DFT results

Calculations on orthorhombic PSeTi (space group Immm) with GGA-PBEsol (remark: without LO-TO splitting) yield an ω_max(Γ) of 401 cm-1.
With PET-OMat-S (machine-learned potential), we obtain for orthorhombic B4Co2Ta (space group Immm) (remark: without LO-TO splitting) an ω_max(Γ) of 796 cm-1.
Calculations on rhombohedral IKO6Sr2 (space group R-3) ((11-20) plane strained biaxially by +1.5%, remaining dimensions unchanged) with GGA-PBEsol (remark: without LO-TO splitting) yield an ω_max(Γ) of 681 cm-1.
With r2SCAN+rVV10, we obtain for monoclinic SSeTi (space group P21/m) (remark: without LO-TO splitting) an ω_max(Γ) of 360 cm-1.
Calculations on rhombohedral In2S3Sb2Se3 (space group R3m) with r2SCAN+D3(BJ) (remark: without LO-TO splitting) yield an ω_max(Γ) of 278 cm-1.
Calculations on Cs2MgSiS4 (space group I-42m) with HSE (remark: without LO-TO splitting) yield an ω_max(Γ) of 514 cm-1.
With SevenNet-0+D3(BJ) (machine-learned potential), we obtain for LiZrRuSb (space group F-43m) (remark: without LO-TO splitting) an ω_max(Γ) of 352 cm-1.
With r2SCAN+D3(BJ)-ATM, we obtain for In4GaP4As (space group I-4m2) (remark: without LO-TO splitting) an ω_max(Γ) of 345 cm-1.
Calculations on trigonal AlAs2In3Sb2 (space group P3m1) (external pressure of 6 GPa) with GAM (remark: without LO-TO splitting) yield an ω_max(Γ) of 348 cm-1.
With r²SCAN, we obtain for rhombohedral CdF6Pb (space group R-3) (using the ZnPbF6 cell parameters) (remark: without LO-TO splitting) an ω_max(Γ) of 555 cm-1.
With GGA-PBEsol, we obtain for rhombohedral CdCN2 (cadmium cyanamide) (space group R-3m) (ε_biax = +0.5% in the (0001) plane) (remark: without LO-TO splitting) an ω_max(Γ) of 2012 cm-1.
Calculations on orthorhombic Fe3Ni2 (space group Immm) with HSE (remark: doubtful: it relaxed to a cell whose proportions differ from the given one's by over 8%; without LO-TO splitting) yield an ω_max(Γ) of 264 cm-1.
With r²SCAN, we obtain for orthorhombic MoNb (space group Imma) (remark: without LO-TO splitting) an ω_max(Γ) of 253 cm-1.
Calculations on tetragonal Na2Se4SiZn (space group I-42m) with PBEsol+D4 (remark: without LO-TO splitting) yield an ω_max(Γ) of 409 cm-1.
With r2SCAN+D3(BJ), we obtain for monoclinic Hf2PtSSe3Te2 (space group Cm) (ε_biax = +1% in the (001) plane) (remark: without LO-TO splitting) an ω_max(Γ) of 351 cm-1.
With vdW-DF2, we obtain for TaPd2Ni (space group P4/mmm) (remark: without LO-TO splitting) an ω_max(Γ) of 190 cm-1.
Calculations on trigonal SSeTe4Zr3 (space group P3m1) ((0001) plane strained biaxially by +2%, remaining dimensions unchanged) with rVV10 (remark: without LO-TO splitting) yield an ω_max(Γ) of 256 cm-1.
With HSE06+D3(BJ), we obtain for CdI2-type hafnium ditelluride (external pressure of 0.5 GPa) (remark: without LO-TO splitting) an ω_max(Γ) of 201 cm-1.
With SevenNet-0 (machine-learned potential), we obtain for tetragonal TiSiO4 (titanium orthosilicate) (space group I-4) (remark: without LO-TO splitting) an ω_max(Γ) of 1060 cm-1.
Calculations on In2GaAlN4 (space group P3m1) with HSE (remark: without LO-TO splitting) yield an ω_max(Γ) of 773 cm-1.
With HSE, we obtain for rhombohedral In2SSi (space group R-3m) (remark: without LO-TO splitting) an ω_max(Γ) of 253 cm-1.
With r²SCAN, we obtain for tetragonal AgInTe2 (silver indium telluride) (space group I-42d) (uniaxially strained by +2.25% along [110]) (remark: without LO-TO splitting) an ω_max(Γ) of 163 cm-1. Experiment gives unstrained AgInTe2 (I-42d) a highest zone-centre phonon of 168 cm⁻¹ (far-infrared reflectivity).
With GGA-PBEsol, we obtain for tetragonal AlInMgTe4 (space group I-4) (uniaxial strain ∥ [100]: +2%, transverse dimensions constant) (remark: without LO-TO splitting) an ω_max(Γ) of 315 cm-1.
With r²SCAN, we obtain for monoclinic CaHf2O7Zr (space group C2) ((001) plane strained biaxially by +2%, remaining dimensions unchanged) (remark: without LO-TO splitting) an ω_max(Γ) of 813 cm-1.
Calculations on orthorhombic AgCs2F3 (space group Immm) with r²SCAN (remark: without LO-TO splitting) yield an ω_max(Γ) of 236 cm-1.
Calculations on tetragonal Mo5W2Zr (space group I4/mmm) (using the TaW2Mo5 cell parameters) with GGA-PBEsol (remark: without LO-TO splitting) yield an ω_max(Γ) of 275 cm-1.
With DFT-LDA, we obtain for tetragonal CaCl4CsRb (space group I4mm) (remark: without LO-TO splitting) an ω_max(Γ) of 337 cm-1.
With vdW-DF3-opt2, we obtain for NaLa2TlTe4 (space group P2/m) (remark: without LO-TO splitting) an ω_max(Γ) of 147 cm-1.
Calculations on triclinic CuNbO6V (space group P1) with SevenNet-l3i5 (machine-learned potential) (remark: without LO-TO splitting) yield an ω_max(Γ) of 890 cm-1.
With GGA-PBEsol, we obtain for orthorhombic InLaOSe2 (space group Aem2) (remark: without LO-TO splitting) an ω_max(Γ) of 452 cm-1.
Calculations on Nb3W5 (space group Im-3m) (on the lattice of V3W5) with GGA-PBEsol (remark: without LO-TO splitting) yield an ω_max(Γ) of 319 cm-1.
Calculations on cubic Br2KRb (space group Fm-3m) with SOGGA (remark: without LO-TO splitting) yield an ω_max(Γ) of 89 cm-1.